compound & symmetry & method & remark & cell volume per atom [Å³ per atom] & observed \\
\hline
hexagonal Zr$_{5}$Ge$_{3}$ & P6$_{3}$/mcm, #193 & DFT-PBEsol & - & 19 & - \\
chalcopyrite InAgS$_{2}$ & I$\bar{4}$2d, #122 & DFT-HSE06 & - & 25 & volume = 24.16 Å³/atom (diffraction) \\
beta-SrCN$_{2}$ & R$\bar{3}$m, #166 & vdW-DF2 & - & 18 & volume = 17.12 Å³/atom (293 K, diffraction) \\
orthorhombic TiOBr & Pmmn, #59 & optB86b-vdW & - & 18 & volume = 18.77 Å³/atom (diffraction) \\
cubic AlZr$_{3}$ & Pm$\bar{3}$m, #221 & r2SCAN+rVV10 & - & 21 & volume = 21.18 Å³/atom (diffraction) \\
orthorhombic PdGd & Cmcm, #63 & DFT-r2SCAN & - & 23 & volume = 22.41 Å³/atom (diffraction) \\
tetragonal SnZnCu$_{2}$Se$_{4}$ & I$\bar{4}$2m, #121 & r2SCANh & - & 23 & volume = 22.93 Å³/atom (diffraction) \\
cubic SnPtHf & F$\bar{4}$3m, #216 & B3LYP & - & 22 & volume = 20.94 Å³/atom (diffraction) \\
cubic TiCu$_{3}$LiS$_{4}$ & P$\bar{4}$3m, #215 & PBE0 & - & 19 & - \\
tetragonal PbTiO3 & P4mm & HSE06+D3 & - & 12 & volume = 12.68 Å³/atom (298 K, diffraction) \\
tetragonal CuB2O4 & I-42d & DFT-PBE & - & 9 & volume = 8.90 Å³/atom (diffraction) \\
orthorhombic Bi$_{2}$I$_{4}$O$_{13}$ & P2$_{1}$2$_{1}$2$_{1}$, #19 & r2SCAN+D3 & - & 16 & volume = 15.62 Å³/atom (163 K, diffraction) \\
Re2C & P63/mmc & HSEsol & - & 11 & - \\
cubic Laves phase Co$_{2}$Nb & - & vdW-DF2 & - & 14 & volume = 12.95 Å³/atom (diffraction) \\
orthorhombic VAgK$_{2}$S$_{4}$ & Fddd, #70 & B3LYP & - & 29 & volume = 26.18 Å³/atom (diffraction) \\
half-Heusler NiHoSb & - & BEEF-vdW & - & 21 & volume = 20.74 Å³/atom (diffraction) \\
SbAs & R3m & rev-vdW-DF2 & - & 26 & SbAs (R-3m): volume = 25.35 Å³/atom (diffraction) \\
C40 NbSi2 & P6222 & DFT-PBEsol & - & 14 & volume = 14.60 Å³/atom (diffraction) \\
Ni$_{2}$SiO$_{4}$ spinel & - & DFT-PBE & - & 10 & volume = 9.30 Å³/atom (293 K, diffraction) \\
monoclinic V$_{3}$LiO$_{8}$ & P2$_{1}$/m, #11 & PBE+D3 & - & 11 & volume = 11.48 Å³/atom (diffraction) \\
orthorhombic CdSb & Pbca, #61 & DFT-HSE06 & - & 29 & volume = 28.46 Å³/atom (diffraction) \\
cubic Cd$_{4}$As$_{2}$Br$_{3}$ & Pa$\bar{3}$, #205 & r2SCANh & - & 29 & volume = 27.95 Å³/atom (150 K, diffraction) \\
Tl2Hg3Se4 & C2/c & RPBE & it relaxed far from the starting structure & 45 & volume = 27.26 Å³/atom (293 K, diffraction) \\
orthorhombic CaCl$_{2}$ & Pnnm, #58 & HSE06+D3 & - & 27 & volume = 28.09 Å³/atom (diffraction) \\